NS₂ [Im3̄] by HSE06+D3(BJ) → volume per atom 20.4 Å³ per atom
GaAlB₃N₅ [R3m] by HSE06 hybrid DFT → lattice constant a 2.796 Å, unit-cell edge length c 34.47 Å, ρ_calc 4.250 g/cc, average distance from each atom to its closest neighbor 1.619 Å, shortest bond length from B to its first coordination sphere 1.502 Å, maximum first-shell bond length around boron 1.696 Å
InGa₂Al₂As₅ [I4̄m2] by DFT (PBEsol) → elastic modulus C13 50.53 GPa, elastic modulus C33 101.3 GPa, elastic modulus C44 47.93 GPa, Hill-averaged Poisson ratio 0.266, Vickers hardness predicted by an empirical model 5.645 GPa, longitudinal sound velocity v_l (polycrystalline) 4.965 km/s
LaCoNiB₂ [I4̄m2] by SevenNet-0 (machine-learned potential) → wavenumber of the lowest-lying optical phonon at the Brillouin zone centre (negative if imaginary) 94.59 cm-1
SnSe2O6 [P21/c], -2.4% biaxial strain in the (100) plane by SevenNet-l3i5 (machine-learned potential) (remark: without LO-TO splitting) → highest optical phonon frequency at Γ 826 cm-1
Pd₂Ni₄AgAuSn₄ [Immm] by r2SCAN meta-GGA → volume per atom 17.8 Å³ per atom
GaSeS [Pmna] by r2SCAN meta-GGA → ρ_calc 4.098 g/cc, average distance from each atom to its closest neighbor 2.313 Å, lattice constant a 6.190 Å, b-axis length 4.918 Å, unit-cell edge length c 9.623 Å, average of the 5 shortest interatomic distances from the Ga site 2.475 Å
NaSnAs [P6₃mc] by PET-MAD-S 1.6+D3(BJ) (machine-learned potential) (remark: without LO-TO splitting) → highest optical phonon frequency at Γ 229 cm-1
Ti (titanium) [P6/mmm], uniaxial strain ε = +1.2% along [11̄00] by DFT (PBEsol) → volume per atom 16.6 Å³ per atom [experiment: unstrained Ti (P63/mmc): volume 17.64 Å³/atom (diffraction)]
SnO₂ (tin dioxide) [I4̄] by r2SCAN meta-GGA → volume per atom 23.3 Å³ per atom [experiment: SnO2 (P42/mnm): volume 11.91 Å³/atom (diffraction)]
KScO₂ [P4/nmm] by r2SCAN meta-GGA → E_form -2.97 eV atom⁻¹
Mg2Nb2O7 [C2/m] by rSCAN → calculated band gap 3.85 eV
LiInMn₂Sn₂ [Imma] by MACE-MPA-0 (machine-learned potential) → incompressibility 41 GPa
MgAu₂ZnGa [P3m1] by BEEF-vdW → E_form -0.29 eV atom⁻¹
Hg₂AgAlS₄ [I4̄2m] by PET-OMAD-S (machine-learned potential) → incompressibility 64 GPa
AuCrO₂ [Cmcm] by HSE06 hybrid DFT → calculated band gap 2.34 eV
ReRh₂ [Immm] by DFT (PBEsol) → DOS near E_F (about ±0.2 eV) 0.895 states/eV per atom, average band velocity magnitude at E_F 4.512 10⁵ m/s, Voigt–Reuss–Hill shear modulus 193.1 GPa, Hill-averaged Young's modulus 486.8 GPa, Hill-averaged Poisson ratio 0.261, longitudinal sound velocity v_l (polycrystalline) 6.149 km/s
PbSi₃Ge₄ [R3m] by r2SCAN meta-GGA (remark: without LO-TO splitting) → highest optical phonon frequency at Γ 393 cm-1
Ca2PdAuP2 [P-6m2] by DFT (PBEsol) → ρ(300 K) 15.9 uOhm cm
MgSnF₆ (magnesium hexafluorostannate) [Fm3̄m] by MS0 (remark: doubtful) → harmonic average of the effective mass of holes over crystal directions 2.844 m_0
Se2Br [C2/m], on the lattice of Se2Cl by M06-SX → calculated minimum direct energy gap 2.102 eV
Y₃As₂ [R3̄m] by DFT (PBEsol) → calculated band gap 0.00 eV
Ca₃VN₃ [Cmcm] by DD-RSH-CAM → calculated band gap 2.44 eV
ScSeH [P6̄m2] by PET-OMat-S (machine-learned potential) → volume per atom 14.0 Å³ per atom